{"compound": "InCr2W2O3F9", "space_group": "R32", "method": "r2SCAN+U", "modulus of elasticity in shear [GPa]": 34, "modulus of elasticity in tension [GPa]": 89}
{"compound": "MnN3Th2", "space_group": "Immm", "method": "r2SCAN meta-GGA", "modulus of elasticity in shear [GPa]": 111, "modulus of elasticity in tension [GPa]": 281}
{"compound": "hexagonal BN", "method": "r2SCAN+rVV10", "modulus of elasticity in shear [GPa]": 100, "modulus of elasticity in tension [GPa]": 245, "measured": "Young's modulus 85.495 GPa (hexagonal, ceramic, 298 K, hot-pressed, parallel to pressing); BN (cubic, F-43m): shear modulus 405 GPa (polycrystal, 298 K)"}
{"compound": "CdOsSc2", "space_group": "P4/mmm", "method": "r2SCAN+rVV10", "modulus of elasticity in shear [GPa]": 52, "modulus of elasticity in tension [GPa]": 133}
{"compound": "perovskite MgGeO3", "space_group": "Pnma", "method": "r2SCAN meta-GGA", "modulus of elasticity in shear [GPa]": 128, "modulus of elasticity in tension [GPa]": 322}
{"compound": "AlO10Ru2Sr2V", "space_group": "C2", "method": "r2SCAN meta-GGA", "modulus of elasticity in shear [GPa]": 36, "modulus of elasticity in tension [GPa]": 97}
{"compound": "BBe2SiZr2", "space_group": "P-62m", "method": "r2SCAN meta-GGA", "modulus of elasticity in shear [GPa]": 140, "modulus of elasticity in tension [GPa]": 324}
{"compound": "AlBO3", "space_group": "I-4m2", "method": "r2SCAN meta-GGA", "modulus of elasticity in shear [GPa]": 225, "modulus of elasticity in tension [GPa]": 537}
{"compound": "Pb3SnSrTe6Yb", "space_group": "P3m1", "method": "r2SCAN+rVV10", "modulus of elasticity in shear [GPa]": 25, "modulus of elasticity in tension [GPa]": 64}
{"compound": "CaFeO12P3Sn", "space_group": "R3c", "method": "r2SCAN+U", "modulus of elasticity in shear [GPa]": 59, "modulus of elasticity in tension [GPa]": 153}
{"compound": "BaO3V", "space_group": "P6_3/mmc", "method": "r2SCAN meta-GGA", "modulus of elasticity in shear [GPa]": 54, "modulus of elasticity in tension [GPa]": 141}
{"compound": "BiRuO4", "space_group": "C2/c", "method": "r2SCAN meta-GGA", "modulus of elasticity in shear [GPa]": 63, "modulus of elasticity in tension [GPa]": 158}
{"compound": "BaSb2Ti2", "space_group": "I4/mmm", "method": "r2SCAN meta-GGA", "modulus of elasticity in shear [GPa]": 25, "modulus of elasticity in tension [GPa]": 64}
{"compound": "ZrTi3N4", "space_group": "Pm-3m", "method": "r2SCAN meta-GGA", "modulus of elasticity in shear [GPa]": 184, "modulus of elasticity in tension [GPa]": 453}
{"compound": "V2Mo5N8", "space_group": "P31m", "method": "r2SCAN meta-GGA", "modulus of elasticity in shear [GPa]": 233.1, "modulus of elasticity in tension [GPa]": 566}
{"compound": "AsFeLa2N3Ti", "space_group": "P4/nmm", "method": "r2SCAN meta-GGA", "modulus of elasticity in shear [GPa]": 66, "modulus of elasticity in tension [GPa]": 167}
{"compound": "FeSi", "space_group": "P2_1/c", "method": "r2SCAN meta-GGA", "modulus of elasticity in shear [GPa]": 119, "modulus of elasticity in tension [GPa]": 296, "measured": "FeSi (P213): shear modulus 116.5 GPa (ultrasonic interferometry with synchrotron X-rays), Young's modulus 312 GPa (polycrystal, 273 K, flexural resonance)"}
{"compound": "CoRuSi2", "space_group": "P2_1", "method": "r2SCAN meta-GGA", "modulus of elasticity in shear [GPa]": 121, "modulus of elasticity in tension [GPa]": 306}
{"compound": "GeVO4", "space_group": "Cmmm", "method": "r2SCAN meta-GGA", "modulus of elasticity in shear [GPa]": 146, "modulus of elasticity in tension [GPa]": 368}
{"compound": "Ca2CuMnSi2Zn2", "space_group": "Pmmn", "method": "r2SCAN meta-GGA", "modulus of elasticity in shear [GPa]": 39, "modulus of elasticity in tension [GPa]": 98}
{"compound": "GaHgITe2", "space_group": "Cm", "method": "r2SCAN+rVV10", "modulus of elasticity in shear [GPa]": 11, "modulus of elasticity in tension [GPa]": 29}
{"compound": "S4SiV2", "space_group": "Fd-3m", "method": "r2SCAN meta-GGA", "modulus of elasticity in shear [GPa]": 52, "modulus of elasticity in tension [GPa]": 132}
{"compound": "CrKSe2", "space_group": "Fd-3m", "method": "r2SCAN+rVV10", "modulus of elasticity in shear [GPa]": 36, "modulus of elasticity in tension [GPa]": 88}
{"compound": "NiPd5", "space_group": "P-6m2", "method": "r2SCAN meta-GGA", "modulus of elasticity in shear [GPa]": 61, "modulus of elasticity in tension [GPa]": 165}